Sr3Hf3Al16 (C2/m), -3% biaxial strain in the (001) plane, other dimensions held | GGA-PBE | average nearest-neighbor distance 2.673 Å | shortest Al–X distance (X in the first shell) 2.482 Å | first-shell Al bond distance (max.) 3.302 Å
hexagonal Ru6ZrSi6 (P6/mmm, no. 191) | r²SCAN | D(E) averaged from about 0.4 eV below to about 0.4 eV above EF 0.708 states/eV per atom | spin polarisation near the Fermi level -8.32 % | max. atomic spin moment ms 0.336 Bohr magnetons
rhombohedral In3AlSbP3 (R3m, no. 160) | MACE-MPA-0 (machine-learned potential) | incompressibility 64 GPa
orthorhombic Sn2HfSiO8 (Cmmm, no. 65) | MACE-MPA-0 (machine-learned potential) | heat of formation -2.4 eV/atom
orthorhombic Ti7ZrN4 (Amm2, no. 38), -1% uniaxial strain along [001] | RPBE | D(E) averaged from about 0.4 eV below to about 0.4 eV above EF 0.542 states/eV per atom | E_strained − E_unstrained 1.302 meV per atom | σ (uniaxial, tension positive) -3.351 GPa
AgCl (F-43m) | GFN1-xTB (tight binding) | VRH Poisson's ratio 0.436 | aggregate compressional wave velocity VP 3.363 km/s | S-wave velocity of the polycrystalline material 1.129 km/s | θD from elastic constants 126.4 K; vs observed: AgCl (cerargyrite, Fm-3m): Poisson's ratio = 0.41; AgCl (phase not stated): Debye temperature = 183 K (100 to 300 K, calorimetric, chosen to fit specific heat at 100-300 K); AgCl (rock salt, Fm-3m): longitudinal speed of sound = 3.132 km/s (293 K, Hill average of single-crystal constants, ultrasonic pulse), transverse speed of sound = 1.206 km/s (300 K, Hill average of single-crystal constants, ultrasonic pulse)
orthorhombic Sn2SeTe (Amm2, no. 38), -1.5% biaxial strain in the (001) plane | PBE+rVV10L | mean atomic volume 28 Å3/atom
rock salt scandium nitride, -2.4% uniaxial strain along [110] | GGA-PBE | mean atomic volume 11 Å3/atom; vs observed: unstrained ScN (Fm-3m): volume = 10.94 Å³/atom (diffraction)
Hg2ZnS2Se (P3m1), -3% uniaxial strain along [1-100], other dimensions held | GGA-PBE | average nearest-neighbor distance 2.482 Å | shortest S–X distance (X in the first shell) 2.424 Å | first-shell S bond distance (max.) 2.567 Å
cubic Mg3CTe (Pm-3m, no. 221), +1.6% biaxial strain in the (001) plane, other dimensions held | PBE0@PBE | theoretical E_gap 2.0 eV
trigonal magnesium silicon nitride (P3m1, no. 156), on the lattice of MgGeN2 | GGA-PBEsol | frequency of the lowest Γ-point optical mode (negative values denote imaginary frequencies) 215.3 cm⁻¹
zinc blende indium phosphide | PBE+D3(BJ) | mean atomic volume 26 Å3/atom; vs observed: volume = 25.03 Å³/atom (diffraction)